Within PET-OMAD-S (machine-learned potential), Ga4CdP4Se [R3m] (remark: without LO-TO splitting) is found to have a highest phonon wavenumber at q = 0 (without LO–TO splitting) of 360 cm⁻¹.
Within rVV10, ordered HgTe0.375Se0.625 [Cm] (remark: without LO-TO splitting) is found to have a highest phonon wavenumber at q = 0 (without LO–TO splitting) of 201 cm⁻¹.
NiMn2Fe [P2/m] was studied in SevenNet-l3i5 (machine-learned potential) (remark: without LO-TO splitting), where its highest phonon wavenumber at q = 0 (without LO–TO splitting) equals 333 cm⁻¹.
Within PET-OMat-S (machine-learned potential), Zr4VB3N2 [R-3m] (remark: without LO-TO splitting) is found to have a highest phonon wavenumber at q = 0 (without LO–TO splitting) of 626 cm⁻¹.
Pd3Al5 [Pmmm] was studied in GGA-PBEsol (remark: without LO-TO splitting), where its highest phonon wavenumber at q = 0 (without LO–TO splitting) equals 363 cm⁻¹.
Within GGA-PBEsol, Pb2PdLa [Cmcm] (remark: without LO-TO splitting) is found to have a highest phonon wavenumber at q = 0 (without LO–TO splitting) of 186 cm⁻¹.
Within rVV10, CTe2 [Pbcn] (remark: without LO-TO splitting) is found to have a highest phonon wavenumber at q = 0 (without LO–TO splitting) of 1060 cm⁻¹.
Within GGA-PBEsol, Ni2CuSe6 [C2/m] (remark: without LO-TO splitting) is found to have a highest phonon wavenumber at q = 0 (without LO–TO splitting) of 266 cm⁻¹.
Within MACE-MPA-0 (machine-learned potential), Co5Mn2Si [Pbam] (remark: without LO-TO splitting) is found to have a highest phonon wavenumber at q = 0 (without LO–TO splitting) of 383 cm⁻¹.
Within PET-OMat-S (machine-learned potential), Zn4Au5Si [P4/mmm] (remark: without LO-TO splitting) is found to have a highest phonon wavenumber at q = 0 (without LO–TO splitting) of 188 cm⁻¹.
Within GGA-PBEsol, In2AlGa3Zn2 [Immm] (remark: without LO-TO splitting) is found to have a highest phonon wavenumber at q = 0 (without LO–TO splitting) of 182 cm⁻¹.
Hg2Cd3S4Se [I-4m2] was studied in PET-OMat-S (machine-learned potential) (remark: without LO-TO splitting), where its highest phonon wavenumber at q = 0 (without LO–TO splitting) equals 267 cm⁻¹.
Within MACE-MPA-0 (machine-learned potential), In3Ga5N5As3 [Pmm2] (remark: doubtful: it relaxed to a cell whose proportions differ from the given one's by over 8%; without LO-TO splitting) is found to have a highest phonon wavenumber at q = 0 (without LO–TO splitting) of 486 cm⁻¹.
Within SevenNet-l3i5 (machine-learned potential), InAlPd2Ta2 [P-4m2] (remark: without LO-TO splitting) is found to have a highest phonon wavenumber at q = 0 (without LO–TO splitting) of 275 cm⁻¹.
Cr2PbSrO8 [I-4m2] was studied in CAM-B3LYP+SOC (remark: without LO-TO splitting), where its highest phonon wavenumber at q = 0 (without LO–TO splitting) equals 965 cm⁻¹.
Within PET-OMat-S (machine-learned potential), WCoSb2 [P63/mmc] (remark: without LO-TO splitting) is found to have a highest phonon wavenumber at q = 0 (without LO–TO splitting) of 225 cm⁻¹.
RhIrZrMg [P-42m] was studied in GGA-PBEsol (remark: without LO-TO splitting), where its highest phonon wavenumber at q = 0 (without LO–TO splitting) equals 343 cm⁻¹.
Cr3As2O8 [P-1] was studied in GGA-PBEsol (remark: not the ground state; without LO-TO splitting), where its highest phonon wavenumber at q = 0 (without LO–TO splitting) equals 805 cm⁻¹.
Within GGA-PBEsol, SnZn4Sr [F-43m] (remark: without LO-TO splitting) is found to have a highest phonon wavenumber at q = 0 (without LO–TO splitting) of 172 cm⁻¹.
Within PET-MAD-S 1.6 (machine-learned potential), ScBaSiF [P4/nmm] (remark: without LO-TO splitting) is found to have a highest phonon wavenumber at q = 0 (without LO–TO splitting) of 304 cm⁻¹.
Within PET-OMAD-S (machine-learned potential), Ti7Ir [Fm-3m] (remark: without LO-TO splitting) is found to have a highest phonon wavenumber at q = 0 (without LO–TO splitting) of 269 cm⁻¹.
Within GGA-PBEsol, BaKSb [F-43m] (remark: without LO-TO splitting) is found to have a highest phonon wavenumber at q = 0 (without LO–TO splitting) of 117 cm⁻¹.
Within PET-OMAD-S (machine-learned potential), Ga4Al3InAs6Bi2 [Cm] (remark: without LO-TO splitting) is found to have a highest phonon wavenumber at q = 0 (without LO–TO splitting) of 331 cm⁻¹.
Within SevenNet-0 (machine-learned potential), BiCoO [R-3m] (remark: without LO-TO splitting) is found to have a highest phonon wavenumber at q = 0 (without LO–TO splitting) of 488 cm⁻¹.
InSc2SrGe [I4mm] was studied in PET-OMAD-S (machine-learned potential) (remark: without LO-TO splitting), where its highest phonon wavenumber at q = 0 (without LO–TO splitting) equals 217 cm⁻¹.
Within GGA-PBEsol, AlKO2 [Pbca] (remark: without LO-TO splitting) is found to have a highest phonon wavenumber at q = 0 (without LO–TO splitting) of 898 cm⁻¹.
CoPd2 [Cmcm] was studied in GGA-PBEsol (remark: without LO-TO splitting), where its highest phonon wavenumber at q = 0 (without LO–TO splitting) equals 240 cm⁻¹.
Within GGA-PBEsol, perovskite MgGeO3 [Pnma] (remark: without LO-TO splitting) is found to have a highest phonon wavenumber at q = 0 (without LO–TO splitting) of 738 cm⁻¹. Measurements on MgGeO3 (R-3) find a highest zone-centre phonon of 722 cm⁻¹ (powder, Raman and infrared spectroscopy).
Within WC, an atomically thin sheet of K2O (remark: without LO-TO splitting) is found to have a highest phonon wavenumber at q = 0 (without LO–TO splitting) of 293 cm⁻¹.
Within GFN1-xTB (tight binding), Ge7Si [P-4m2] (-1% uniaxial strain along [100]) (remark: without LO-TO splitting) is found to have a highest phonon wavenumber at q = 0 (without LO–TO splitting) of 316 cm⁻¹.
Within MACE-MPA-0 (machine-learned potential), Mn5Te4 [I4/m] (remark: without LO-TO splitting) is found to have a highest phonon wavenumber at q = 0 (without LO–TO splitting) of 202 cm⁻¹.
Within GGA-PBEsol, CdBa5 [C2/m] (remark: without LO-TO splitting) is found to have a highest phonon wavenumber at q = 0 (without LO–TO splitting) of 92 cm⁻¹.